Calculated properties

CuAu-I ordered In0.5Ga0.5As (P-4m2) was studied in revTPSS, where its calculated band-gap energy equals 0.00 eV. Experimentally, In0.5Ga0.5As (alloy, F-43m) has a band gap of 0.72 eV (polycrystal, 300 K, direct, n = 5e16 to 2.5e18 cm-3, photoconductivity). perovskite BaZrS3 (Pnma) (+3% biaxial strain in the (100) plane, other dimensions held) was studied in DFT (LDA), where its calculated band-gap energy equals 0.66 eV. In experiments on unstrained BaZrS3 (Pnma), the band gap is 1.88 eV (powder, diffuse reflectance). SnAl2BaO6 (R32) was studied in HSE06@PBE, where its calculated band-gap energy equals 1.67 eV. Al3PAs2 (P3m1) (+0.5% biaxial strain in the (0001) plane) was studied in DFT-PBE, where its calculated band-gap energy equals 1.42 eV. ZrCo2Si2 (I4/mmm) ((001) plane strained biaxially by +1%) was studied in DFT-PBEsol, where its calculated band-gap energy equals 0.00 eV. WMoSe3Te (P3m1) (-1.5% uniaxial strain along [1-100]) was studied in HSE06@PBE, where its calculated band-gap energy equals 1.08 eV. BaSc2ZrS4 (C2/m) was studied in DFT-PBE, where its calculated band-gap energy equals 0.00 eV. Within DFT-PBE, Pd3Rb2S4 (Fddd) is found to have a calculated band-gap energy of 1.25 eV. CdZnTeSe (R3m) (+3.6% shear strain between [1-100] and [0001]) was studied in DFT (LDA), where its calculated band-gap energy equals 0.49 eV. AlScAs2 (P4/mmm) was studied in DFT-HSE06, where its calculated band-gap energy equals 0.00 eV. Zn3BeTe4 (Cm) (+3% strain applied along the [001] axis) was studied in PBE0@PBE, where its calculated band-gap energy equals 2.98 eV. Within HSE06@PBE, RbCdF3 (Pm-3m) (-1.5% biaxial strain in the (110) plane) is found to have a calculated band-gap energy of 5.06 eV.